{"formula": "ordered Sc0.5In0.5N", "sg": "No. 166", "xc": "DFT (PBE)", "cell volume per atom [Å^3/atom]": 12.4}
{"formula": "Cs2RbF3", "sg": "No. 139", "xc": "PBE0@PBE", "calculated band gap [eV]": 7.94}
{"formula": "Ga2S2Te", "sg": "No. 109", "xc": "PET-OMat-S (machine-learned potential)", "ΔH_f [eV/atom]": -0.57}
{"formula": "Hf4Co2C", "sg": "No. 227", "xc": "DFT (PBE)", "max. atomic spin moment m_s [μB]": 0.000}
{"formula": "MgZn2O3", "sg": "No. 44", "xc": "PBE+U", "calculated band gap [eV]": 2.01, "experiment": "MgZn2O3 (alloy, P63mc): band gap = 3.99 eV (film, optical transmission)"}
{"formula": "magnesite (MgCO3)", "sg": "R-3c", "case": "+2% biaxial strain in the (0001) plane", "xc": "DFT (PBE)", "cell volume per atom [Å^3/atom]": 9.9, "experiment": "unstrained MgCO3 (R-3c): volume = 9.30 Å³/atom (diffraction)"}
{"formula": "Pb2HfNbO6", "sg": "No. 99", "xc": "DFT (PBEsol)", "ρ_calc [g/cm3]": 9.531, "nearest-neighbor distance averaged over all atoms [Å]": 2.137, "cell parameter a [Å]": 5.781, "unit-cell edge length c [Å]": 4.076, "shortest interatomic distance involving Pb [Å]": 2.657}
{"formula": "MnFe3Pt4", "sg": "No. 139", "case": "on the lattice of MnFe3Ni4", "xc": "DFT (PBE)", "calculated band gap [eV]": 0.00}
{"formula": "CoNi", "sg": "R-3m", "xc": "DFT-LDA", "remark": "doubtful: it includes the strain energy of another functional's geometry", "energy relative to the P4/nmm phase [meV/atom]": 1.55}
{"formula": "InGaO3", "sg": "No. 161", "xc": "DFT (PBEsol)", "electron effective mass m* [m0]": 0.18}
{"formula": "monoclinic HfO2", "sg": "No. 14", "case": "+2.4% uniaxial strain along [010]", "xc": "HSE06+D3(BJ)", "calculated minimum direct band gap [eV]": 5.742, "experiment": "unstrained HfO2 (monoclinic, P21/c): smallest direct gap = 5.61 eV (powder, 300 K, diffuse reflectance)"}
{"formula": "ordered Ge0.5Si0.5O2", "sg": "No. 65", "case": "-1.2% uniaxial strain along [001]", "xc": "DFT (PBEsol)", "maximum first-shell Ge–neighbour separation r_max [Å]": 1.933, "mean ε_trans [%]": 0.392}
{"formula": "FeNi", "sg": "No. 221", "xc": "vdW-DF-cx", "ΔH_f [eV/atom]": 0.10}
{"formula": "CsCl-type ScCd", "xc": "PET-OMat-S (machine-learned potential)", "Hill-averaged shear modulus G_H [GPa]": 32.51, "VRH-averaged elastic modulus E [GPa]": 83.67, "C11 [GPa]": 85.31, "C12 [GPa]": 55.54, "C44 [GPa]": 54.45, "isotropic Poisson ratio (VRH)": 0.287}
{"formula": "ordered SnZr0.5Ti0.5O3", "sg": "No. 99", "xc": "MACE-MPA-0 (machine-learned potential)", "remark": "doubtful: it relaxed to a cell whose proportions differ from the given one's by over 8%", "frequency of the lowest Γ-point optical mode (negative values denote imaginary frequencies) [cm-1]": -38.89}
{"formula": "ordered Cd0.125Hg0.25Zn0.625Se", "sg": "No. 6", "xc": "PBE0@PBE", "calculated band gap [eV]": 2.08}
{"formula": "2H-WSe2", "case": "-2.25% biaxial strain in the (0001) plane, other dimensions held", "xc": "PBE+D3(BJ)", "energy relative to the unstrained structure [meV/atom]": 16.02, "average in-plane stress (σ_xx + σ_yy)/2 (tensile > 0) [GPa]": -5.940}
{"formula": "Na4RuIrO6", "sg": "No. 5", "case": "+0.5% uniaxial strain along [100]", "xc": "HSE06@PBE", "calculated band gap [eV]": 0.92}
{"formula": "ordered Cd0.5Zn0.5Te", "sg": "No. 156", "xc": "DFT (PBEsol)", "cell volume per atom [Å^3/atom]": 30.8}
{"formula": "Ni8As6BiSb", "sg": "No. 42", "case": "-1.5% uniaxial strain along [001]", "xc": "DFT (PBE)", "cell parameter a [Å]": 7.518, "cell length b [Å]": 10.29, "unit-cell edge length c [Å]": 12.89, "ρ_calc [g/cm3]": 8.332, "nearest-neighbor distance averaged over all atoms [Å]": 2.449, "minimum first-shell distance around Sb [Å]": 2.541}
{"formula": "ordered Mg0.5Zn0.5O", "sg": "No. 59", "case": "-1% biaxial strain in the (010) plane", "xc": "HSE06@PBE", "calculated band gap [eV]": 4.42, "experiment": "Mg0.5Zn0.5O (alloy): band gap = 4.5 eV (film)"}
{"formula": "AuInTe2", "sg": "No. 140", "xc": "DFT (PBEsol)", "DOS near E_F (about ±0.4 eV) [states/eV per atom]": 0.578}
{"formula": "PbSrZr2O6", "sg": "No. 65", "xc": "WC", "direction-averaged hole mass m_h (harmonic mean) [m0]": 0.518}
{"formula": "KLiCrCl6", "sg": "No. 216", "xc": "DFT (PBEsol)", "cell volume per atom [Å^3/atom]": 22.9}